Computed values

compound, space group, case, method, remark, calculated band gap [eV], measured
rhombohedral CdIrF6, R-3, -, HSE06, -, 2.12, -
orthorhombic CaMgSn, Pnma, -, HSE06, -, 0.00, -
hexagonal MoO3, P63, "(10-10) in-plane biaxial strain of +2.4%, no out-of-plane cell relaxation", optB88-vdW, -, 2.35, "unstrained MoO3 (orthorhombic alpha-MoO3, Pnma): band gap 3.2 eV"
orthorhombic NH4At, Imm2, ε_biax = -1% in the (001) plane, PBEsol0, -, 4.46, -
tetragonal InSb, P4/nmm, -, r²SCAN+D3(BJ), -, 0.00, "InSb (F-43m): band gap 0.17 eV (298 K, direct)"
hexagonal BaPd2Al, P63/mmc, -, SCAN, -, 0.00, -
orthorhombic Sr2CuPdCl8, Fmmm, -, HSEsol, not the ground state, 2.17, -
tetragonal Ba2SrCa7Zn2, I4mm, -, HSE06, -, 0.00, -
monoclinic GeS2, P21/c, in the unit cell of SiS2, HSE06+D3(BJ), -, 3.08, "unstrained GeS2 (amorphous): optical gap 3.2 eV (298 K, approximate)"
tetragonal NaTl2NbSe4, I-42m, -, TPSS, -, 1.82, -
Zn2AuCu, P4/mmm, -, HSE06, -, 0.00, -
tetragonal RbP3, I4/mcm, -, HSE06, -, 1.95, -
tetragonal Ta5Mo2, I4/mmm, -, r²SCAN, -, 0.00, -
ZnHg3SSe2Te, Pmm2, -, r²SCAN, -, 0.00, -
trigonal Ca2In2S5, P-3m1, ε_biax = +1.6% in the (0001) plane, HSE06+D3, -, 1.57, -
monoclinic At2Br, C2, -, HISS, -, 1.67, -
SrAu2Zn2, I4/mmm, -, HSE06, -, 0.00, -
monoclinic Ta2Al3, C2/m, -, HISS, -, 0.00, -
tetragonal Ti2NbAu, P4/mmm, in the unit cell of Zr2NbAu, HSE06, -, 0.00, -
Bi4Sb2Se3, P-3m1, -, LDA, -, 0.36, -
hexagonal CaCdPH, P63mc, -, B3PW91, -, 2.31, -
ZrOTe, P4/nmm, -, MN15, -, 2.69, -
tetragonal Ti3Cu4, I4/mmm, ε_biax = +1% in the (001) plane, r²SCAN+D3(BJ)-ATM, -, 0.00, -
tetragonal TiVC, P4/nmm, -, SOGGA, -, 0.00, -
SrS2, I4/mcm, at 4.5 GPa, PBEsol, -, 1.13, "SrS2 (C2/c): band gap 2.47 eV (nanostructure, diffuse reflectance)"
tetragonal Li2ClI, I-42d, -, r²SCAN, -, 5.09, -
tetragonal Ti8Mo2CoNi, I4/mmm, -, HSE06, -, 0.00, -
tetragonal ZrAgAl, I4mm, -, r²SCAN+D3(BJ)-ATM, -, 0.00, -
Y3Sc3AuSi2, P-62m, -, HSE12, -, 0.00, -
orthorhombic Ga4PAs3, Pmm2, -, r²SCAN+D3(BJ), -, 1.35, "Ga4PAs3 (alloy, F-43m): band gap 1.72 eV (film, photoluminescence)"
tetragonal CuTl2PSe2, I-4m2, -, r²SCAN+D3(BJ)-ATM, -, 0.00, -
monoclinic Ti2TaNbCu8, C2/m, ε_biax = -1% in the (010) plane, PBEsol, -, 0.00, -